Computed values

Task: estimate the PBEsol on HSE06 geometries result for the Hf_{In}-O_{i} associate in GaInO4Zn in No. 10 (Ga and Zn ordered in rows, charge 0, spin 1/2, on the In site with 6 O at a mean 2.19 Å, about Cs symmetry, nucleus: Ga with 5 O at 1.87 to 2.16 Å, 4.45 Å from the atom with the most spin, mean of 2 alike) (remark: this charge is never the stable one).
Answer: C_Q(⁶⁹Ga) 9.24 MHz and atomic spin population (Voronoi partitioning) 0.000 electrons

Q: What does scalar-relativistic r²SCAN give for an isolated pair of neutral Al and Cd atoms (lowest electronic state found, spin-unrestricted)?
A: The spin-squared expectation value ⟨S²⟩ at 1.1 Å is 3.76, the spin-squared expectation value ⟨S²⟩ at 1.2 Å is 3.76, the spin-squared expectation value ⟨S²⟩ at 1.3 Å is 3.76, the spin-squared expectation value ⟨S²⟩ at 1.4 Å is 3.76, the spin-squared expectation value ⟨S²⟩ at 1.5 Å is 3.76 and the spin-squared expectation value ⟨S²⟩ at 1.6 Å is 0.76.

Q: What does transition-state theory on r²SCAN+rVV10 give for the reaction Si2Cl6 → Si2Cl5* + Cl* at a full inhibitor layer of butanethiol (bound by BuSH → C4H9S* + ½ H2; 6.1 per nm²), less one molecule per cell, on clean copper (111) surface (1.48 nm² cell, gas at 10 Pa) (remark: not checked against measurements; the inhibitors move aside, over an unknown barrier; the product can fall back, so it assumes a further step that takes 1 s; with estimated vibrations)?
A: The log10(r_net / s⁻¹) per site at 250 °C, competing reactions neglected is -22.2, the log10(r_net / s⁻¹) per site at 400 °C, competing reactions neglected is -20.0 and the log10(r_net / s⁻¹) per site at 550 °C, competing reactions neglected is -18.6.

Task: estimate the PBEsol result for the AlNi(5 0 1) surface in No. 221 (unreconstructed, vicinal to Al-ended (100), lowest-energy edge termination in PBEsol at midway chemical potentials, whose least coordinated atom is Al with 8 neighbours, with 0.5 fewer Al atoms per period than the crystal and its terraces would have) (remark: not checked against measurements).
Answer: workfunction 4.17 eV
Measurements on AlNi (CsCl structure (B2), Pm-3m) find a work function of 4.81 eV ((110) face, photoemission low-energy cutoff).

Q: What does r²SCAN+rVV10 give for ZrO2:Mg (Pca2₁, 3.12% cation-site substitution, 1.56% of O sites vacant for charge balance) ((111) film at +2% biaxial strain, one quasi-random Zr31MgO63 cell) (remark: not checked against measurements)?
A: The unit-cell parameter a is 5.311 angstrom, the b is 5.103 angstrom and the c is 5.121 angstrom.

Task: estimate the r2SCAN result for Co substituting for Si at the coincidence interface of B20 CoSi(001) with TiN(001) (one antisite atom per 0.77 nm², matched at 4:9 surface cells, rotated by 0°, TiN strained by -2.4% and -2.4%) (remark: not checked against measurements; an idealized interface, with no sites tried inside the TiN; the host has moments that may be an artifact; the interface was relaxed in a higher electronic state; may not be fully relaxed).
Answer: free-surface segregation energy from a substitutional site in bulk CoSi (negative if bound) (antisite atom on the TiN fracture surface) 3.15 eV

Q: What does RPBE-D3//r²SCAN+rVV10 give for GaMe3 adsorbed on Si(100)-(2×1), with one H on each dimer atom (coverage 0.85 per nm², reacted: split into GaC2H6 (on Si) and CH3 (on Si), 1 Ga-C bond opened) (remark: not checked against measurements; other products may be lower)?
A: The energy change on reactive adsorption of the gas-phase molecule (negative if exothermic) is -0.57 eV.

Q: What does transition-state theory on r²SCAN-D4//PBE0-D3(BJ) give for the gas-phase reaction GeMe3(tBu) → GeHMe3 + Me2C=CH2 (remark: not checked against measurements)?
A: The log10 of the first-order rate coefficient at the high-pressure limit, in s⁻¹, at 200 °C is -27.8, the log10 of the first-order rate coefficient at the high-pressure limit, in s⁻¹, at 300 °C is -20.5 and the log10 of the first-order rate coefficient at the high-pressure limit, in s⁻¹, at 400 °C is -15.4.